r²SCAN+D3(BJ) gives cubic lithium hydride (LiH) (Fm-3m, no. 225) (pressure: 10 GPa) a mean atomic volume of 6.4 Å³ per atom. As measured, LiH (Fm-3m) at ambient pressure has a volume of 8.45 Å³/atom (diffraction).
LAK predicts that FeSb (P63/mmc) (remark: not the ground state; doubtful) has a mean atomic volume of 20.5 Å³ per atom.
GLLB-SC gives orthorhombic indium(I) iodide (InI) (Cmcm, no. 63) (pressure: 4 GPa) an effective mass of electrons of 0.17 mₑ.
WC+SOC predicts that NaCl-type calcium selenide (pressure: 3 GPa) has a directional harmonic mean hole mass ⟨1/m_h*⟩⁻¹ of 0.352 mₑ.